KSrI₃ (space group Cmcm) (at a pressure of 8 GPa) was studied in PET-MAD-S 1.6 (machine-learned potential), where its volume per atom equals 32.1 Å³ per atom. MgSc₂In (space group Cmcm) was studied in HSEsol, where its volume per atom equals 21.8 Å³ per atom. Within PET-OMAD-S (machine-learned potential), MgHfGa₂ (space group P4/mmm) is found to have a volume per atom of 17.3 Å³ per atom. Within DFT (PBEsol), PbGe2Te3 (space group Cm) (+2% biaxial strain in the (001) plane) is found to have a volume per atom of 29.4 Å³ per atom. CV₂ (space group P-3m1) (+2.4% axial strain in the [11-20] direction) was studied in DFT (PBEsol), where its volume per atom equals 10.6 Å³ per atom. Measurements on unstrained CV2 (Pbcn) find a volume of 10.99 Å³/atom (diffraction). Within PBEsol+D3(BJ), GaAl₆P₇ (space group R3m) is found to have a volume per atom of 19.9 Å³ per atom. Sc₃Sb₂S (space group P-3m1) was studied in r2SCAN+SOC, where its volume per atom equals 22.7 Å³ per atom. Within PET-OMat-S (machine-learned potential), RbK₂YI₆ (space group R-3) is found to have a volume per atom of 51.6 Å³ per atom.